Calculated properties

SrPdNiAl5 (space group Imm2, #44) by HSE -> E_form -0.62 eV/atom
La3Pt2O7 (space group I4/mmm, #139) by GGA-PBEsol -> E_form -2.04 eV/atom
AlNiO3 (space group R3c, #161), lattice parameters set to TiNiO3 values by r²SCAN -> elastic stiffness constant C13 37.92 GPa, elastic stiffness constant C33 277.9 GPa, elastic stiffness constant C44 39.03 GPa, maximum site-projected spin moment 1.022 μ_B, Poisson's ratio from the Hill-averaged bulk and shear moduli 0.297, v_L (polycrystal) 6.618 km s⁻¹
In3GaP4 (space group Amm2) by r²SCAN -> electron effective mass m* 0.09 m_0
La2Sn2O7 pyrochlore, [001] axis strained uniaxially by -2% by revTPSS -> electron effective mass m* 0.33 m_0
SnGe3Te4 (space group R-3m) by SevenNet-0 (machine-learned potential) -> bulk modulus B 51 GPa [measured: SnGe3Te4 (alloy, R3m): bulk modulus 34 GPa (resonant ultrasound spectroscopy at room temperature)]
CsHg2TlTe4 (space group I222, #23) by r2SCAN+D3(BJ) -> calculated smallest direct gap 1.363 eV
Pb2Mg6Se4Te3S (space group Fmm2, #42) by HSE -> V/N 31.3 A^3/atom
MoPd (space group Pmma, #51) by OFR2 -> DOS within ~0.2 eV of E_F 0.811 states/eV per atom, mean magnitude of the group velocity on the Fermi surface 3.632 10⁵ m/s
InAsS2 (space group R-3m, #166) by OFR2 -> V/N 23.0 A^3/atom
TaVSi6C8 (space group Pm, #6), [100] axis strained uniaxially by +3% by LAK -> DOS within ~0.4 eV of E_F 0.171 states/eV per atom, spin polarization near the Fermi level 16.12 %, maximum site-projected spin moment 1.047 μ_B
Mn3Pt4Cu (space group P4/mmm) by HSE03 (remark: not the ground state; doubtful: it relaxed to a cell whose proportions differ from the given one's by over 8%) -> V/N 14.9 A^3/atom
MoMnAs (space group P-43m), +1.5% uniaxial strain along [110], other dimensions held by PET-OMat-S (machine-learned potential) -> strain energy 2.712 meV atom⁻¹, uniaxial stress (tension positive) 3.651 GPa
PdAu3Sb6 (space group P3m1, #156) by GGA-PBEsol -> V/N 23.9 A^3/atom
HfTi2VN4 (space group Cm, #8) by r²SCAN -> DOS within ~0.4 eV of E_F 0.391 states/eV per atom, maximum site-projected spin moment 1.620 μ_B
Zr4As3O (space group Cmmm) by HSE -> calculated bandgap energy 0.00 eV